{"compound": "CuO", "space_group": "P42/mmc", "system": "(201) surface, ending in Cu over O, from the bulk band edges", "measured": "CuO (monoclinic, C2/c): ionisation energy 5.42 eV", "method": "DFT-r2SCAN", "E_vac − E_VBM [eV]": 5.54}
{"compound": "(110) AgAlGeO₄ surface", "space_group": "I4̄, tetragonal", "system": "O termination above Ge, from the bulk band edges", "method": "DFT-HSE06", "E_vac − E_VBM [eV]": 8.44}
{"compound": "(001) ordered GeSe₀.₅S₀.₅ surface", "space_group": "P2₁/m, monoclinic", "system": "Ge termination above Se, from the bulk band edges", "measured": "GeSe0.5S0.5 (alloy, Pnma): ionisation energy 5.6 eV (XPS)", "method": "r²SCAN+rVV10", "E_vac − E_VBM [eV]": 4.90}
{"compound": "Li3PS4", "space_group": "Pmn21", "system": "(010) surface, ending in Li2S2 over PS, from the bulk band edges", "method": "DFT-r2SCAN", "E_vac − E_VBM [eV]": 6.29}
{"compound": "(101̄4) Ag₂Nb₄O₁₁ surface", "space_group": "R3̄c, rhombohedral", "system": "O termination above Ag, from the bulk band edges", "method": "DFT-HSE06", "E_vac − E_VBM [eV]": 7.39}
{"compound": "(001) BaLa₂S₄ surface", "space_group": "Pnma, orthorhombic", "system": "S termination above S and Ba, from the bulk band edges", "method": "r²SCAN+rVV10", "E_vac − E_VBM [eV]": 6.07}
{"compound": "(010) beta-B₄O₇Zn surface", "system": "O termination above 2 B (out of B₂O₄), Zn, 4 O (out of B₂O₄) and 2 O, from the bulk band edges", "method": "DFT-HSE06", "E_vac − E_VBM [eV]": 7.65}
{"compound": "Ba2NH", "space_group": "R-3m", "system": "(0001) surface, ending in half a plane of H over Ba, from the bulk band edges", "method": "DFT-r2SCAN", "E_vac − E_VBM [eV]": 3.57}